Within DFT-PBEsol, orthorhombic Hf₂CrN₃ (No. 71) (+1.5% biaxial strain in the (001) plane) is found to have a net spin moment of 0.37 μB per atom.

Lu3Al (Pm-3m) was studied in DFT (LDA), where its enthalpy of formation equals -0.22 eV/atom.

hexagonal Zr₅TaC₂N₄ (No. 187) was studied in DFT-PBEsol, where its electron-phonon resistivity at 300 K equals 24.1 μΩ cm.

Within DFT-HSE06, orthorhombic In₄AsSb₃ (No. 25) (-2% biaxial strain in the (001) plane) is found to have a theoretical VBM–CBM gap of 0.23 eV.

tetragonal Au₂BrI (No. 113) (at 1 GPa) was studied in HSE06+D3(BJ), where its theoretical direct gap E_g,dir equals 2.559 eV.

Mg2Si (Fm-3m) (+3% biaxial strain in the (110) plane, other dimensions held) was studied in B3LYP, where its theoretical VBM–CBM gap equals 1.04 eV. In the lab, unstrained Mg2Si (Fm-3m) shows a band gap of 0.78 eV (optical indirect gap).

tetragonal RuRh₃Pt₄ (No. 123) (on the lattice of RuRh3Al4) was studied in HSE12, where its theoretical VBM–CBM gap equals 0.00 eV.

H4NF (P-43m) (+1.5% shear strain between [110] and [001]) was studied in DFT-r2SCAN, where its strain energy per atom equals 0.088 meV/atom and its shearing stress equals 0.325 GPa.

Within PET-OMat-S+D3(BJ) (machine-learned potential), Co2SbAsS2 (P21) is found to have an enthalpy of formation of -0.52 eV/atom.

Sr4GeTeI2 (P2/m) was studied in DFT-PBEsol, where its enthalpy of formation equals -1.38 eV/atom.

Hf2SnSe4Te2 (P3m1) was studied in DFT-PBEsol, where its DOS near E_F (about ±0.2 eV) equals 0.189 states/eV per atom.

VN (P-62m) (on the lattice of TiN) was studied in TPSS, where its DOS near E_F (about ±0.2 eV) equals 0.377 states/eV per atom.

Within PET-OMat-S (machine-learned potential), tetragonal AlYSn₂ (No. 139) is found to have an enthalpy of formation of -0.41 eV/atom.

Within DFT-PBEsol, rhombohedral Li₂TlAsI₆ (No. 148) is found to have a theoretical VBM–CBM gap of 1.81 eV.

Within DFT-r2SCAN, orthorhombic LaYMn₂Co₂P₄ (No. 21) is found to have a lowest ω_opt(Γ) (< 0 if imaginary) of 110.1 cm-1.

tetragonal K₂CdGeS₄ (No. 82) (on the lattice of K2CdGeSe4) was studied in DD-RSH-CAM, where its theoretical VBM–CBM gap equals 3.89 eV.

Within DFT-r2SCAN, monoclinic Ca₃Ga₂As₄ (No. 15) (on the lattice of Ca3Ga2P4) is found to have a theoretical VBM–CBM gap of 0.97 eV.

LiYAuTl (F-43m) was studied in WC (remark: doubtful: the gap is so narrow that the bands may be crossed or inverted), where its theoretical direct gap E_g,dir equals 0.943 eV.

tetragonal LuGeS (No. 129) was studied in MACE-MPA-0 (machine-learned potential), where its bulk modulus equals 91 GPa.

Within PET-MAD-S 1.6 (machine-learned potential), tetragonal TaPt₂ (No. 139) is found to have a bulk modulus of 228 GPa.

Within BEEF-vdW, orthorhombic Rb₃K₃OSe₂ (No. 42) is found to have an electron effective mass of 0.29 m₀.

Within DFT-PBEsol, tetragonal Cs₃TlCl₄ (No. 139) is found to have an elastic tensor component C33 of 36.98 GPa, an elastic tensor component C44 of 3.77 GPa, a Γ-point frequency of the computational cell's topmost phonon branch of 127.0 cm-1, an isotropic Poisson ratio (VRH) of 0.316, a longitudinal sound velocity v_l (polycrystalline) of 2.521 km/s and a S-wave velocity of the polycrystalline material of 1.307 km/s.

Within DFT-HSE06, cubic CaCu₄In (No. 216) is found to have a cell volume per atom of 16.1 Å³/atom.

tetragonal CaRuIrSi₂ (No. 119) was studied in MACE-MPA-0 (machine-learned potential), where its enthalpy of formation equals -0.86 eV/atom.